Simulation summary

Task: estimate the r2SCAN result for Ir3Ge7 [Im-3m].
Answer: dω_max/dP 3.2 cm-1/GPa, Gruneisen parameter of the highest phonon mode 1.86, lowest mode Grüneisen constant from 50 cm-1 upwards 0.8 and B0 163 GPa

Task: estimate the r2SCAN result for tetragonal Heusler CoRh2Sb.
Answer: dω_max/dP 3.0 cm-1/GPa, Gruneisen parameter of the highest phonon mode 2.73, lowest mode Grüneisen constant from 50 cm-1 upwards 2.2 and B0 201 GPa

Q: What does r²SCAN+rVV10 give for gray arsenic?
A: The dω_max/dP is -5.9 cm-1/GPa, the Gruneisen parameter of the highest phonon mode is -0.62, the lowest mode Grüneisen constant from 50 cm-1 upwards is -1.65 and the B0 is 28 GPa.
Measurements on it find a bulk modulus of 41.2 GPa (single crystal, single-crystal X-ray diffraction in helium at room temperature).

Task: estimate the r2SCAN result for Sc4O [Cmce].
Answer: dω_max/dP 9.1 cm-1/GPa, Gruneisen parameter of the highest phonon mode 1.93, lowest mode Grüneisen constant from 50 cm-1 upwards -0.1 and B0 80 GPa

Task: estimate the r2SCAN result for Ir2Co3 [C2/m].
Answer: dω_max/dP 1.7 cm-1/GPa, Gruneisen parameter of the highest phonon mode 1.54, lowest mode Grüneisen constant from 50 cm-1 upwards -1.2 and B0 207 GPa

Task: estimate the r2SCAN result for Y2SiO5 [P21/c].
Answer: dω_max/dP 6.8 cm-1/GPa, Gruneisen parameter of the highest phonon mode 0.98, lowest mode Grüneisen constant from 50 cm-1 upwards -4.0 and B0 150 GPa
In experiments on Y2SiO5 (X2, C2/c), the bulk modulus is 108 GPa (ceramic).

Task: estimate the r2SCAN result for NiAs-type PtSn [P63/mmc].
Answer: dω_max/dP 2.8 cm-1/GPa, Gruneisen parameter of the highest phonon mode 2.15, lowest mode Grüneisen constant from 50 cm-1 upwards 2.1 and B0 144 GPa

Q: What does r2SCAN give for Cr2Se3 [P-31c]?
A: The dω_max/dP is 4.7 cm-1/GPa, the Gruneisen parameter of the highest phonon mode is 1.00, the lowest mode Grüneisen constant from 50 cm-1 upwards is 0.1 and the B0 is 61 GPa.

Task: estimate the r²SCAN+rVV10 result for MgInAlSe4 [I-4].
Answer: dω_max/dP 5.8 cm-1/GPa, Gruneisen parameter of the highest phonon mode 0.56, lowest mode Grüneisen constant from 50 cm-1 upwards -0.1 and B0 36 GPa

Q: What does r²SCAN+U give for SrMoO3 [C2/m]?
A: The dω_max/dP is 23.8 cm-1/GPa, the Gruneisen parameter of the highest phonon mode is 3.16 and the B0 is 174 GPa.

Q: What does r²SCAN+U give for Ni4ZnO5 [C2/m]?
A: The dω_max/dP is 3.3 cm-1/GPa, the Gruneisen parameter of the highest phonon mode is 1.33, the lowest mode Grüneisen constant from 50 cm-1 upwards is 0.8 and the B0 is 209 GPa.

Task: estimate the r2SCAN result for AlSr2O4 [I4/mmm].
Answer: dω_max/dP 11.1 cm-1/GPa, Gruneisen parameter of the highest phonon mode 2.23, lowest mode Grüneisen constant from 50 cm-1 upwards 0.33 and B0 124 GPa

Task: estimate the r2SCAN result for GaInZn3O6 [R3m].
Answer: dω_max/dP 5.7 cm-1/GPa, Gruneisen parameter of the highest phonon mode 1.50, lowest mode Grüneisen constant from 50 cm-1 upwards -1.8 and B0 168 GPa

Task: estimate the r2SCAN result for CaFe2Si2 [I4/mmm].
Answer: dω_max/dP 4.8 cm-1/GPa, Gruneisen parameter of the highest phonon mode 1.25, lowest mode Grüneisen constant from 50 cm-1 upwards 1.25 and B0 93 GPa

Task: estimate the r2SCAN result for CrB-type scandium monosilicide.
Answer: dω_max/dP 6.0 cm-1/GPa, Gruneisen parameter of the highest phonon mode 1.62, lowest mode Grüneisen constant from 50 cm-1 upwards 1.17 and B0 107 GPa

Q: What does r²SCAN+U give for double perovskite MoNiBa2O6?
A: The dω_max/dP is 5.5 cm-1/GPa, the Gruneisen parameter of the highest phonon mode is 1.02, the lowest mode Grüneisen constant from 50 cm-1 upwards is 0.56 and the B0 is 144 GPa.